According to DFT-r2SCAN, B2 YAu [Pm-3m] has a density of states N(E) averaged over approximately E_F ± 0.2 eV of 0.531 states/eV per atom, an average Fermi velocity of 6.774 10⁵ m/s, a polycrystalline shear modulus in the Voigt-Reuss-Hill approximation of 35.87 GPa, a Young's modulus (Voigt–Reuss–Hill average) of 95.47 GPa, a C11 of 142.9 GPa and a C12 of 69.52 GPa.
According to HSE03, monoclinic InSe [C2/m] has a calculated smallest valence-to-conduction band gap at the same k-point of 1.598 eV. Experiment gives InSe (rhombohedral, R3m) a smallest direct gap of 1.35 eV.
At the DFT-PBEsol level, LaFe2AsN [Cmcm] shows a density of states N(E) averaged over approximately E_F ± 0.2 eV of 0.598 states/eV per atom.
At the SevenNet-0 (machine-learned potential) level, ordered NbS1.5Se0.5 [P3m1, trigonal] (remark: doubtful: it includes the strain energy of another functional's geometry) shows an E_form of -0.94 eV per atom.
At the SevenNet-l3i5 (machine-learned potential) level, CaCoO2 [P4/mmm] (+1.6% uniaxial strain along [100]) shows a V/N of 12.3 Å³/atom.
At the SCAN level, orthorhombic CsAgCl2 shows an orientationally averaged effective hole mass (harmonic average) of 1.333 m_0.
At the DFT-r2SCAN level, ThCr2Si2-type LaCo2P2 (spins ferromagnetic) shows a net magnetic moment μ of 0.22 μB per atom. In experiments on LaCo2P2 (I4/mmm), the net moment is 0.184 μB/atom (at 2 K, from Arrott plots of the magnetisation, on a single crystal).
According to DFT-PBEsol, PbSi2C2Sn [P3m1, trigonal] has a density of states N(E) averaged over approximately E_F ± 0.4 eV of 0.240 states/eV per atom.
According to DFT-PBEsol, a two-dimensional (2D) nanosheet of Ga3P2N has an orientationally averaged effective hole mass (harmonic average) of 0.648 m_0.
At the DFT-PBE level, selenium (Se) [P3_121, trigonal] shows a CBM effective mass of 0.09 m_0.
At the DFT (LDA) level, Cu2AlGaO4 [Imm2] shows a calculated band gap of 1.52 eV. As measured, CuAl0.5Ga0.5O2 (alloy, R-3m) has a band gap of 2.84 eV (optical absorption).
According to PBE+D3(BJ), SnGeSiN4 [Cm, monoclinic] has a calculated band gap of 1.26 eV.